| compound | space group | system | functional | remark | result | measured |
|---|---|---|---|---|---|---|
| lithium hexafluoroantimonate(V) (LiSbF₆) | R3̄ | - | HISS+SOC | - | calculated bandgap energy 9.0 eV | - |
| RhPtGa₄ | P4/mmm | neutral Pt antisite on the Rh site, 48-atom cell, from the pure elements | PBEsol | - | defect formation enthalpy ΔHf -0.4 eV | - |
| CaMgAu2 | P4/mmm | (110) surface, 4.8 Å film | HSE06 | doubtful | electronic density of states near the Fermi level (within about 0.2 eV) 0.620 states/eV per atom | - |
| Cs₃AuGe₄ | Pmmn | - | HSE06 | - | a-axis lattice constant 7.293 Å; cell parameter along the b axis 13.26 Å; c 6.186 Å; density ρ 4.921 g/cc; average nearest-neighbour interatomic distance 2.976 Å; shortest interatomic distance 2.547 Å | a = 7.179, b = 12.993, c = 6.122 Å (diffraction, on the paper's own axes) |
| TaRu₃ | P6₃/mmc | (0001) face, 6.5 Å film | PBEsol | - | electronic density of states near the Fermi level (within about 0.2 eV) 1.210 states/eV per atom | - |
| Hf₅In | P6̄2m | Zr dopant on a Hf site (next to 10 Hf and 2 In), 1 in 30 | BEEF-vdW | doubtful: it includes the strain energy of another functional's geometry | substitution energy E_sub -0.1 eV | - |
| Au2Cu3In | P-62m | - | r2SCAN | - | atomic volume 15 Å^3/atom | - |
| YFe₄As₂ | P4₂/mnm | - | PBEsol | - | a-axis lattice constant 7.145 Å; c 3.659 Å; density ρ 8.216 g/cc; average nearest-neighbour interatomic distance 2.413 Å; shortest interatomic distance 2.345 Å | - |
| Hf₅In₃ | - | (110) thin film, about 11 Å thick ({100} on the underlying cubic axes) | r2SCAN | - | electron work function 4.0 eV | - |
| Nb4AsP3 | Cm | C substituting for As (site 1 of 2), 1 in 4 | HSE06 | doubtful: it includes the strain energy of another functional's geometry | substitution energy E_sub 2.3 eV | - |
| CuIn₅S₄Se₄ | P4̄2m | neutral S antisite on the Se site, 28-atom cell | HSE06 | - | calculated max. energy gap near EF 1.377 eV; calculated E_gap (HOMO-LUMO) 1.377 eV | CuIn5S4Se4 (phase not stated): band gap 1.3 eV (film, spray-pyrolysed) |
| silver tetracyanoborate (AgBC₄N₄) | P4̄3m | Cu dopant on a B site, 1 in 4 | r2SCAN | - | substitution energy E_sub 3.8 eV | - |